Computed values

We ran PET-OMat-S (machine-learned potential) on Li3AuI4 (Amm2) and found that its cell volume per atom is 33.6 Å^3/atom.
We ran SevenNet-0 (machine-learned potential) on SrCaNb2O6 (Pmn21) and found that its K_0 is 160 GPa.
We ran r²SCAN+rVV10 on Nb4Ni3 (P6/mmm) and found that its mean density of states in a window of roughly ±0.2 eV centred on E_F is 0.955 states/eV per atom.
Experiment gives unstrained Ge (diamond, Fd-3m) a highest zone-centre phonon of 300.7 cm⁻¹ (single crystal, 298 K, Raman scattering). We ran DFT-PBEsol on 4H-germanium (+3% shear deformation between [0001] and [11-20]) (remark: without LO-TO splitting) and found that its top zone-centre optical mode is 287 cm^-1.
When C6H4ClNO2 (P1) at ambient pressure is measured, the volume is 11.08 Å³/atom (90 K, diffraction). When C6H4ClNO2 (P1) (at 4 GPa) is calculated with rVV10, the cell volume per atom is 9.3 Å^3/atom.
When C26H26S2 (P-1) (under 2 GPa) is calculated with SCC-DFTB+LJ (tight binding), the hole effective mass (harmonic mean over directions) is 3.329 m_0.
When BaOsF6 (R-3m) is calculated with DFT-HSE06, the cell volume per atom is 15.1 Å^3/atom.
We ran HSE06+D3(BJ) on SnF2O3S2 (P3_121) and found that its calculated band gap is 1.07 eV.